{"formula": "SrSnSiS4", "sg": "P21/m", "case": "(10-1) surface, ending in Sr over S, from the bulk band edges", "xc": "r2SCAN meta-GGA", "ionization potential (IP) [eV]": 5.15}
{"formula": "GaInAsP", "sg": "R3m", "case": "(01-18) facet, InP-terminated, with GaAs beneath, from the bulk band edges", "xc": "r²SCAN+rVV10", "ionization potential (IP) [eV]": 4.82}
{"formula": "Mg2SmH7", "sg": "P4_12_12", "case": "(001) facet, terminated by a half layer of H, with Mg, H, SmH3, H, Mg, 2 H, Mg, H, SmH3, H, Mg, 2 H, Mg, H, SmH3, H, Mg and 2 H beneath, from the bulk band edges", "xc": "HSE06 hybrid DFT", "remark": "4f levels left out", "ionization potential (IP) [eV]": 6.84}
{"formula": "SrC2-II", "sg": "C2/c", "case": "(11-1) surface, ending in Sr over C, from the bulk band edges", "xc": "r2SCAN meta-GGA", "ionization potential (IP) [eV]": 3.82}
{"formula": "AlCr5Se8", "sg": "F-43m", "case": "(111) surface, ending in Cr over 4 Se, from the bulk band edges", "xc": "r2SCAN meta-GGA", "ionization potential (IP) [eV]": 6.40}
{"formula": "Sc7NiCl12", "sg": "R-3", "case": "(10-10) facet, Cl-terminated, with Cl, Cl, a half layer of Sc, ScCl, Cl, ScCl and NiSc beneath, from the bulk band edges", "xc": "r2SCAN meta-GGA", "ionization potential (IP) [eV]": 3.81}
{"formula": "calcite-type InBO3", "sg": "R-3c", "case": "(10-14) surface, ending in O over InBO, from the bulk band edges", "xc": "HSE06 hybrid DFT", "ionization potential (IP) [eV]": 8.46}
{"formula": "Bi2B8O15", "sg": "P-1", "case": "(001) surface, ending in O over BiB2O2, from the bulk band edges", "xc": "HSE06 hybrid DFT", "ionization potential (IP) [eV]": 5.74}
{"formula": "titanium orthosilicate", "sg": "F-43m", "case": "(100) facet, terminated by a half layer of O, with Ti beneath, from the bulk band edges", "xc": "r2SCAN meta-GGA", "ionization potential (IP) [eV]": 7.74}
{"formula": "caesium silver bismuth bromide double perovskite", "case": "(110) facet, terminated by a half layer of Br, with Cs2AgBiBr2 beneath, from the bulk band edges", "measured": "Cs2AgBiBr6 (cubic double perovskite, Fm-3m): ionisation energy 5.75 eV (film, UPS)", "xc": "HSE06 hybrid DFT", "ionization potential (IP) [eV]": 6.19}
{"formula": "Cu2MoO5", "sg": "C2/m", "case": "(10-1) surface, ending in O over O, from the bulk band edges", "xc": "r2SCAN meta-GGA", "ionization potential (IP) [eV]": 6.80}
{"formula": "Ga7BN8", "sg": "Cm", "case": "(010) facet, Ga3BN4-terminated, with N beneath, from the bulk band edges", "xc": "HSE06 hybrid DFT", "ionization potential (IP) [eV]": 6.42}
{"formula": "YAsP4", "sg": "P2_1/m", "case": "(010) facet, P-terminated, with P and P beneath, from the bulk band edges", "xc": "r2SCAN meta-GGA", "ionization potential (IP) [eV]": 5.69}
{"formula": "MoNbCa2O6", "sg": "C2/m", "case": "(100) facet, terminated by 2 O, with NbMo beneath, from the bulk band edges", "xc": "HSE06 hybrid DFT", "ionization potential (IP) [eV]": 4.37}
{"formula": "BiIrSe", "sg": "P213", "case": "(100) surface, ending in BiSe over Ir, from the bulk band edges", "xc": "r2SCAN meta-GGA", "ionization potential (IP) [eV]": 5.04}
{"formula": "Al4InS7", "sg": "Pmn2_1", "case": "(100) facet, InS-terminated, with AlS2 beneath, from the bulk band edges", "xc": "r2SCAN meta-GGA", "ionization potential (IP) [eV]": 6.26}